* elemental tantalum [Im-3m], (311) slab, thickness t = 3.5 Å: HSE12s density of states within about 0.2 eV of the Fermi energy 1.117 states/eV per atom
* AgBiSBr$_{2}$ [Cmcm], As substituting for S, substitution level 1/6: r2SCAN (remark: doubtful: it includes the strain energy of another functional's geometry) energy of substitution 1.29 eV
* SrZn$_{2}$P$_{2}$ (strontium zinc phosphide) [P-3m1], (11-20) slab, thickness t = 4.0 Å: HSE06 ionization potential (IP) 4.51 eV; vs observed: SrZn2P2 (P-3m1): ionisation energy 5 eV (powder, photoelectron yield spectroscopy)
* Y2IrRh [Fm-3m], Pt substituting for Ir, 1 in 8: r2SCAN energy of substitution -0.78 eV
* Mo$_{4}$C$_{3}$Si [Pmm2], Ga substituting for Si, substitution level 1/4: r2SCAN energy of substitution 1.51 eV
* HfPtSe$_{3}$Te [C2/m], nanosheet, layer number N = 1: LDA (remark: doubtful: it includes the strain energy of another functional's geometry) ΔE$_{f}$ -0.66 eV/atom
* HfMoO$_{4}$ (hafnium molybdenum oxide) [I4$_{1}$/amd]: PBEsol+DMFT highest long-lived on-site d-electron moment in the paramagnetic (PM) phase 1.891 Bohr magnetons, max. instantaneous d moment 2.209 Bohr magnetons
* Sr$_{3}$Ga$_{2}$As$_{4}$ (strontium gallium arsenide) [C2/m], Cd substituting for Ga, substitution level 1/6: r²SCAN+SOC energy of substitution 0.37 eV
* Na$_{5}$MoNO$_{4}$ [Cmcm], S substituting for N, substitution level 1/4: r2SCAN (remark: doubtful: two programs disagree under PBEsol) maximum local spin moment 0.511 Bohr magnetons
* HfZr$_{2}$TiSi$_{8}$ (hafnium zirconium titanium silicide) [Amm2], Ta substituting for Zr, 16.7% Ta substitution: PBEsol density of states within about 0.4 eV of the Fermi energy 0.307 states/eV per atom
* Ce-Ag-Pb compound CeAgPb [P6$_{3}$mc], (10-10) slab, thickness t = 4.2 Å: SCAN+rVV10 magnetic moment 0.53 μ_B/atom
* disilver dimolybdate [P-1], Mg substituting for Ag (5-fold site), substitution level 1/8: PBEsol energy of substitution -4.27 eV
* Co-Ni compound CoNi [Pnma], (010) slab, thickness t = 7.9 Å: r2SCAN magnetic moment 1.31 μ_B/atom
* V-Mo-Ir compound VMoIr$_{6}$ [P-6m2], neutral vanadium-on-Ir antisite defect (site 2 of 2), 24-atom cell, chemical potentials of the pure elements: r²SCAN+D3(BJ) ΔE$_{f}$ -0.05 eV
* Bi$_{4}$V$_{2}$O$_{11}$ (bismuth vanadium oxide) [P-1], neutral O vacancy (site 4 of 6), 34-atom cell, chemical potentials of the pure elements: r2SCAN ΔE$_{f}$ 5.48 eV
* Ru-Pt-Ni-Al compound Ru$_{2}$PtNiAl$_{4}$ [P4mm], (110) slab, thickness t = 10.6 Å: HSE06 calculated band-gap energy 0.00 eV
* In2Al2N3P [P3m1]: r2SCAN density of states within about 0.2 eV of the Fermi energy 0.135 states/eV per atom
* Mg-Y-Pd compound MgYPd$_{2}$ [P4/mmm], neutral Y vacancy, 32-atom supercell: PBEsol density of states within about 0.4 eV of the Fermi energy 0.431 states/eV per atom
* RbMnCl$_{2}$Br [I4/mcm], neutral Br vacancy, 30-atom supercell: optB88-vdW (remark: doubtful) net spin magnetic moment per cell 0.000 Bohr magnetons, maximum local spin moment 4.344 Bohr magnetons
* Zr$_{2}$TiN (zirconium titanium nitride) [Immm], (010) slab, thickness t = 8.1 Å: vdW-DF-C09 E$_{vac}$ − E$_{F}$ 2.80 eV
* Gd-Au-In compound GdAu$_{2}$In [Fm-3m], (110) slab, thickness t = 4.9 Å: PBEsol magnetic moment 1.76 μ_B/atom
* MgBe$_{2}$P$_{2}$ (magnesium beryllium phosphide) [P-3m1], (11-20) slab, thickness t = 7.3 Å: LAK EA 3.46 eV
* VPd5As [P4/mmm], Zn substituting for Pd (11-fold site), 1 in 20: r²SCAN+D3(BJ)-ATM (remark: doubtful: it includes the strain energy of another functional's geometry) energy of substitution 0.66 eV
* Cs$_{4}$RuO$_{4}$ (cesium ruthenium oxide) [I4/m], (100) slab, thickness t = 12.8 Å: PBEsol (remark: not the ground state) maximum local spin moment 1.048 Bohr magnetons
* RhSbO4 [I41md], (110) surface, 11.6 Å film: HSE06 calculated band-gap energy 2.21 eV
* In$_{2}$GeSTe$_{2}$ [I4mm], (110) slab, thickness t = 11.8 Å: HSE06 (remark: doubtful) density of states within about 0.2 eV of the Fermi energy 0.225 states/eV per atom
* Pd-Au-Sn compound Pd$_{2}$Au$_{3}$Sn$_{2}$ [C2/m]: HSE06 calculated band-gap energy 0.00 eV
* WTiSi$_{3}$C$_{5}$ [P3m1], B substituting for C (next to 1 Si and 3 Ti), substitution level 1/20: optB86b-vdW (remark: doubtful: the cells may differ in a second way, such as a distortion that only some of them made, so their differences needn't come from the stated change) density of states within about 0.4 eV of the Fermi energy 0.246 states/eV per atom
* Sc$_{2}$In$_{3}$Ga$_{3}$N$_{8}$ (scandium indium gallium nitride) [Cm], neutral N vacancy (site 1 of 8), 32-atom cell, chemical potentials of the pure elements: PBEsol ΔE$_{f}$ 2.19 eV
* BaCuGe$_{3}$ (barium copper germanide) [I4mm], Sr substituting for Ba, substitution level 1/5: PBEsol density of states within about 0.4 eV of the Fermi energy 0.269 states/eV per atom
* Rh-Pt compound Rh$_{3}$Pt$_{13}$ [Amm2], neutral Rh vacancy (next to 11 Pt and 1 Rh), 32-atom supercell: vdW-DF density of states within about 0.4 eV of the Fermi energy 1.556 states/eV per atom
* Sr$_{2}$AsI [R-3m]: r²SCANh calculated largest gap near E$_{F}$ 2.316 eV, calculated energy separation between the highest filled and lowest empty states 2.316 eV